Calculated properties

AlSH [P-6m2]; SCAN; formation energy per atom -0.2 eV atom⁻¹
Sc4AsSbBi2 [P2/m]; r²SCAN; cell volume per atom 25 Å^3/atom
C2HgN2 [I-42d], at 1.5 GPa; optPBE-vdW; cell volume per atom 19 Å^3/atom [experiment: C2HgN2 (I-42d) at ambient pressure: volume = 20.64 Å³/atom (diffraction)]
Ni2Cr [P63/mmc]; PBEsol (remark: doubtful); magnetization M 0.1 μB/atom